{"compound": "indium monosulfide (InS)", "space_group": "Pnnm, no. 58", "system": "(001)-plane biaxial strain: +1%", "method": "B1WC", "calculated E_gap [eV]": 2.2, "experiment": "unstrained InS (Pnnm): band gap = 1.9 eV (single crystal, 300 K, optical measurements)"}
{"compound": "Ga3B2P3Sb2", "space_group": "R3m", "method": "SCAN+rVV10", "calculated E_gap [eV]": 0.0}
{"compound": "NiAs-type chromium monotelluride", "method": "r2SCAN+rVV10", "calculated E_gap [eV]": 0.0, "experiment": "band gap = 0 eV (B8_1 (NiAs type), metallic, no gap)"}
{"compound": "Hg₃SSe₂", "space_group": "P3m1, no. 156", "system": "uniaxial strain ∥ [112̄0]: -1.6%", "method": "PBEsol+D3(BJ)", "calculated E_gap [eV]": 0.0}
{"compound": "MgZn2SSe2", "space_group": "I-4m2", "system": "+3% biaxial strain in the (100) plane", "method": "N12-SX", "calculated E_gap [eV]": 2.8}
{"compound": "lutetium nitride (Lu₅N₄)", "space_group": "R3̄m, no. 166", "method": "HSE06+D3(BJ)", "calculated E_gap [eV]": 0.0}
{"compound": "In₄N₂PAs", "space_group": "Pmm2, no. 25", "method": "HSE06 hybrid DFT", "calculated E_gap [eV]": 0.0}
{"compound": "intermetallic Mg₂ZrPd", "space_group": "P4/mmm, no. 123", "method": "HSE06 hybrid DFT", "calculated E_gap [eV]": 0.0}